First-principles data

compound & space group & case & experimental value & method & remark & result \\
\hline
Fe₂O₁₂W₃ & No. 60 & - & - & r2SCAN+U & - & volume per atom 17 Å3/atom \\
CrIr₂O₉Sr₃ & No. 123 & double counting: following, kelvin: 600 & - & PBEsol+DMFT at 600 K, paramagnetic & - & band gap of the paramagnetic state from DMFT 0.0 eV; largest long-lived local moment of the paramagnet along a single axis from dynamical mean-field theory 2.8 μ_B; maximum root-mean-square z component of the instantaneous local moment in DMFT 2.99 μ_B \\
CuGa₂I₇ & No. 1 & - & - & DFT-HSE06 & - & theoretical minimum direct band gap 2.96 eV \\
ordered Mg₀.₅Cd₀.₅Te & No. 26 & - & - & DFT-HSE06 & - & theoretical minimum direct band gap 2.42 eV \\
Zr4GeSb7 & Pm & - & - & DFT-r2SCAN & - & net spin moment 0.0 μB per atom \\
stannous chloride & No. 26 & - & SnCl2 (phase not stated): formation enthalpy -325.1 kJ/mol, or -1.123 eV/atom (298 K, marked uncertain) & r2SCAN+rVV10 & - & formation enthalpy -1.1 eV/atom \\
AlGeRh₄Ti₂ & No. 129 & - & - & DFT-r2SCAN & - & volume per atom 14 Å3/atom \\
Cr₃GeN & No. 113 & - & - & DFT-PBEsol & the magnetic order is undecided & highest magnetic moment on any atom 0.41 μ_B; volume magnetization μ0M 0.10 T; absolute spin polarisation at the Fermi level 15 % \\
titanium trifluoride & No. 15 & - & TiF3 (R-3c): volume 14.53 Å³/atom (diffraction) & r2SCAN+U & - & volume per atom 14 Å3/atom \\
Eu3Ni13B2 & P6/mmm & - & - & DFT-r2SCAN & - & ρ_calc 8.86 g/cm3; energy above the lowest-energy combination of other phases 3 meV/atom; E_coh 4.65 eV/atom; density of states at the Fermi energy 1.09 per eV per atom \\
copper metasilicate & No. 51 & - & - & DFT-r2SCAN & the crystal is unstable & energy required to liberate one O₂ molecule 2.52 eV per molecule \\
K2PdPt3O6 & R-3m & - & - & r2SCAN+rVV10 & - & net spin moment 0.0 μB per atom \\